- LiCaPb2 in Fm-3m: r2SCAN magnetic moment per atom 0.00 Bohr magnetons per atom
- Cs2TlSbCl6 in Fm-3m, cubic: HSE06 calculated bandgap 1.84 eV
- Mg2Cr(PO4)2 in P-1, triclinic: r2SCAN+U ΔH_f -2.71 eV/atom
- ReRu2Rh2Ir3 in Cmmm, orthorhombic: PBE magnetic moment per atom 0.00 Bohr magnetons per atom
- Cs2GeI4Cl2 in I4/mmm, tetragonal: r2SCAN+rVV10 magnetic moment per atom 0.00 Bohr magnetons per atom
- Eu3GaO6 in Cmc21, orthorhombic: r2SCAN D_calc 7.33 g/cc, formation energy ΔE_cp relative to the most competing phases -24 meV per atom, cohesive energy E_c 5.55 eV/atom
- lithium boron nitride in C2/m, monoclinic: r2SCAN ΔH_f -0.93 eV/atom [observed: Li3BN2 (P42/mnm): formation enthalpy = -534.5 kJ/mol (high-temperature oxide melt drop solution calorimetry)]
- H3Cl3O2 in Cm, monoclinic: rev-vdW-DF2 calculated minimum vertical gap between the valence and conduction bands 2.56 eV
- FeP2O4F4 in C2, monoclinic: r2SCAN+U ΔH_f -2.52 eV/atom
- MnCrF6 in P-1, triclinic: r2SCAN+U+rVV10 ΔH_f -2.88 eV/atom
- V4C3 in R-3m: r2SCAN D_calc 5.85 g/cc, cohesive energy E_c 6.51 eV/atom, DOS at E_F 0.422 per eV per atom
- lanthanum metaborate in C2, monoclinic: r2SCAN D_calc 4.35 g/cc, formation energy ΔE_cp relative to the most competing phases 57 meV per atom, cohesive energy E_c 6.88 eV/atom [observed: LaB3O6 (monoclinic, C2/c): density = 4.18 g/cm³ (single crystal)]
- Y3PbB in Pm-3m, cubic: r2SCAN D_calc 6.28 g/cc, formation energy ΔE_cp relative to the most competing phases 30 meV per atom, cohesive energy E_c 4.83 eV/atom, DOS at E_F 0.25 per eV per atom
- protactinium pentafluoride in I422, tetragonal: r2SCAN+rVV10, under hydrostatic pressure bulk modulus K under hydrostatic loading 162 GPa
- chalcopyrite copper aluminum diselenide: HSE06 calculated minimum vertical gap between the valence and conduction bands 2.33 eV [observed: band gap = 2.67 eV (direct)]
- Gd2AlBC2 in R-3m, rhombohedral: r2SCAN calculated bandgap 0.00 eV